Formula  Space group  Theory  Volume [Å³/atom]  experiment
Au3Cs4F13  C2, No. 5  PBEsol  21  -
GdCl2 (gadolinium dichloride)  R3m, No. 160  HSE06+D3  25  -
breithauptite (nickel antimonide)  -  r2SCAN  17  volume = 17.28 Å³/atom (diffraction)
Ga2ZnRu2MgGe2  Pmn2_1, No. 31  r2SCAN  18  -
TlKBr4  I4_1/a, No. 88  PBE  39  -
IrBe3  I4/mmm  r2SCAN  10  -
Ga3Ni2CoTh3  P-62m, No. 189  r2SCAN  19  -
MnSbO4  P2/c, No. 13  PBEsol  11  -
Mg2PtO4  Cmmm  r2SCAN  11  -
CdGa2S4 (cadmium thiogallate)  P-42m, No. 111  HSEsol  22  CdGa2S4 (I-4): volume = 22.37 Å³/atom (diffraction)
La5Pd2Pb  I4/mcm  r2SCAN  30  -
BS2ClF6  P1  rev-vdW-DF2  17  -
KNi4Al2As2  P4/mmm  r2SCAN  16  -
ReTaGe  Ima2, No. 46  r2SCAN  16  -
VCoO3F  P2_1/m, No. 11  r²SCAN+U  12  -
Cs2PbSnBi2  P3m1  HSE06  45  -